Calculated properties

CsErZnSe$_{3}$ (cesium erbium zinc selenide) in No. 63, structure from r2SCAN with the rVV10 vdW correction | DD-r2SCANH (remark: 4f levels left out) | computed bandgap energy: 3.70 eV [observed: optical gap 2.56 eV (for the face normal to the 10.9 Å axis, at an unstated temperature, by optical absorption, on a single crystal)]
Ni2In-type MnPtGa | vdW-DF2 | average volume per atom: 16.7 Å3/atom [observed: volume 15.08 Å³/atom (diffraction)]
C15 LuFe2 in Fd-3m | r2SCAN | average volume per atom: 15.6 Å3/atom
elpasolite Cs$_{2}$NaBiCl$_{6}$ | r2SCANh | computed bandgap energy: 4.78 eV [observed: optical gap 3.1 eV (powder, diffuse reflectance)]
MgB4 in Pnma | r2SCANh | computed smallest direct band-gap energy E$_{g}$,dir: 1.24 eV
beta-MnS | rev-vdW-DF2 | spin magnetic moment of Mn: 3.76 μ_B [observed: ordered moment 5 μB (β, zinc blende, for Mn)]
ZrSe3 in P21/m | PBE0 | computed smallest direct band-gap energy E$_{g}$,dir: 2.03 eV
zircon (ZrSiO$_{4}$) | HSE06+D3 | computed smallest direct band-gap energy E$_{g}$,dir: 6.91 eV
K$_{3}$Nb$_{2}$AsSe$_{11}$ in No. 9 | revPBE+D3 | ΔE$_{f}$: -0.69 eV per atom
CoTiO$_{3}$ (cobalt titanium oxide) in No. 148 | rev-vdW-DF2 (remark: the same as without the splitting, since it is a metal in rev-vdW-DF2) | highest Γ-point phonon frequency including LO-TO splitting: 645 1/cm
Li$_{2}$In$_{2}$GeSe$_{6}$ in No. 9 | r2SCAN0 | length of lattice vector a: 12.812 angstrom | b: 7.509 angstrom | unit-cell edge length c: 12.732 angstrom | crystallographic angle β: 109.70 degrees [observed: a = 12.723, b = 7.453, c = 12.67 Å (single crystal, 296 K, single-crystal diffraction, on the paper's own axes)]
CrOCl in No. 59 | r2SCAN | spin magnetic moment of Cr: 2.45 μ_B
hauerite (MnS$_{2}$) | B3LYP | computed smallest direct band-gap energy E$_{g}$,dir: 2.86 eV
cubic perovskite RbCaF$_{3}$ | vdW-DF2 | second-order elastic constant C$_{33}$: 109 GPa | second-order elastic constant C$_{44}$: 20.5 GPa | second-order elastic constant C$_{66}$: 20.5 GPa
Bi$_{4}$GeTe$_{7}$ in No. 164 | HSEsol | computed bandgap energy: 0.88 eV [observed: band gap 0.21 eV (powder, temperature dependence of resistivity in the intrinsic region)]
KOH in No. 14 | AM05 | length of lattice vector a: 5.587 angstrom | b: 3.975 angstrom | unit-cell edge length c: 7.948 angstrom | crystallographic angle β: 111.16 degrees [observed: a = 5.947 Å (77 K, neutron powder diffraction, on the paper's own axes)]